crystal  symmetry  observed  functional  result
Ti8NbMo2  No. 12  -  r²SCAN  largest spin moment within a sphere 0.50 μB
LaAlIrO6  No. 163  -  r²SCAN  largest spin moment within a sphere 1.13 μB
Sc6RuCu  No. 139  -  r²SCAN  largest spin moment within a sphere 0.67 μB
mottramite (PbCuVO4(OH))  -  -  r2SCAN+U  largest spin moment within a sphere 0.72 μB; mean spin splitting in the top 1 eV of filled states 0.019 eV; mean spin splitting in the bottom 1 eV of empty states 0.009 eV; best other order less best altermagnet 0.6 meV per magnetic atom
CoMoSeO6  No. 18  -  r2SCAN+U+rVV10  largest spin moment within a sphere 2.61 μB; mean spin splitting in the top 1 eV of filled states 0.024 eV; mean spin splitting in the bottom 1 eV of empty states 0.034 eV; best other order less best altermagnet 0.0 meV per magnetic atom
Cu2As2O7  No. 12  -  r2SCAN+U  largest spin moment within a sphere 0.75 μB
auerbakhite (Tl2MnAs2S5)  -  -  r²SCAN  largest spin moment within a sphere 4.33 μB; best other order less best altermagnet -0.2 meV per magnetic atom
CrZn15  No. 187  -  r²SCAN  largest spin moment within a sphere 3.39 μB
V3Mo2Au  P4/mmm  -  r²SCAN  largest spin moment within a sphere 1.18 μB
CoMnO4  No. 2  -  r2SCAN+U  largest spin moment within a sphere 2.50 μB
Gd6Zn23  No. 225  -  r²SCAN  largest spin moment within a sphere 7.19 μB; best other order less best altermagnet -20 meV per magnetic atom
Cr3P2  No. 62  -  r²SCAN  largest spin moment within a sphere 2.91 μB; best other order less best altermagnet -83 meV per magnetic atom
CePo2  No. 129  -  r2SCAN+rVV10  largest spin moment within a sphere 1.06 μB
RbK3Pa2Se6  No. 12  -  r2SCAN+rVV10  largest spin moment within a sphere 0.95 μB
ZrMnIn5  No. 123  -  r²SCAN  largest spin moment within a sphere 3.42 μB
EuCu2Ge2  No. 139  ordered moment 6.7 μB (polycrystal, for Eu, 5 K, neutron powder diffraction)  r²SCAN  largest spin moment within a sphere 6.73 μB
Sr3BiMn2Ti2O12  C2/m  -  r2SCAN+U  largest spin moment within a sphere 2.95 μB
MgAmSi2O6  C2/c  -  r²SCAN  largest spin moment within a sphere 6.30 μB
Ag2CrO5  No. 15  -  r²SCAN  largest spin moment within a sphere 0.34 μB; mean spin splitting in the top 1 eV of filled states 0.049 eV; mean spin splitting in the bottom 1 eV of empty states 0.041 eV; best other order less best altermagnet 6.6 meV per magnetic atom
Li4OsTcO6  No. 5  -  r²SCAN  largest spin moment within a sphere 1.18 μB
Sc2MgZr  No. 99  -  r²SCAN  largest spin moment within a sphere 0.51 μB
La3CrWO6S3  P63/m  -  r²SCAN  largest spin moment within a sphere 2.54 μB; mean spin splitting in the top 1 eV of filled states 0.005 eV; mean spin splitting in the bottom 1 eV of empty states 0.013 eV; best other order less best altermagnet 0.0 meV per magnetic atom
YSc2Sn  No. 63  -  r²SCAN  largest spin moment within a sphere 0.30 μB
ζ-MnZn13  -  -  r²SCAN  largest spin moment within a sphere 4.06 μB